Calculated properties

Cd2MgCs2Te4 (Ibam, #72) by hybrid DFT (HSE06) => calculated smallest direct band-gap energy E_g,dir 2.79 eV, calculated band gap with SOC 2.53 eV
Ga6CoBa (001) (P4/mmm, #123), NM calculation by DFT (PBEsol) => E_vac − E_F 2.5 eV
Ag2Te (P212121, #19) by r2SCAN+rVV10 => atomic volume 23 A^3/atom; vs expt.: Ag2Te (P21/c): volume 22.56 Å³/atom (297 K, diffraction)
rhombohedral Al4C3 by DFT (r2SCAN) => B_0 171 GPa; vs expt.: bulk modulus 233 GPa
AgYSe2 (Pnma, #62) by DFT (r2SCAN) => shear modulus 23 GPa, elastic modulus 60 GPa
L10 IrNb (100) by DFT (r2SCAN) => E_surf 2.9 J/m2
1H-AlCaSi (P-6m2, #187) by DFT (r2SCAN) => shear modulus 43 GPa, elastic modulus 105 GPa
PdRhLaSi2 (I-4m2, #119) by DFT (r2SCAN) => calculated density 7.53 g cm⁻³, decomposition energy ΔE_d (compound minus competing phases) 52 meV/atom, cohesive energy per atom 5.55 eV/atom, DOS at the Fermi level 0.72 per eV per atom
Ni7Fe2 (P-31m, #162) by DFT (r2SCAN) => net spin moment 1.2 μB/atom
SnMgK2 (010) (Cmcm, #63) by DFT (r2SCAN) => valence band maximum below the vacuum level 2.2 eV
GaAg3Sc4 (001) (P4/mmm, #123) by DFT (r2SCAN) => E_surf 1.5 J/m2
AuCsC8 (Pmmm, #47) by r2SCAN+rVV10 => net spin moment 0.0 μB/atom
BeSnP2 (I-42d) by an optimally tuned hybrid (PBE-based, with a spin-orbit correction) => calculated E_g^dir − E_g (optimally tuned hybrid) 0.13 eV
Ba2Ca3O9 (C2, #5) by DFT (r2SCAN) => calculated density 4.41 g cm⁻³, decomposition energy ΔE_d (compound minus competing phases) 63 meV/atom, cohesive energy per atom 4.78 eV/atom
rhombohedral V4AlS8 by DFT (r2SCAN) (remark: the magnetic order is undecided) => net spin moment 0.1 μB/atom
HfPdBa2O6 (100) (Fm-3m, #225) by r2SCAN+rVV10 (remark: may be polar) => E_surf 1.5 J/m2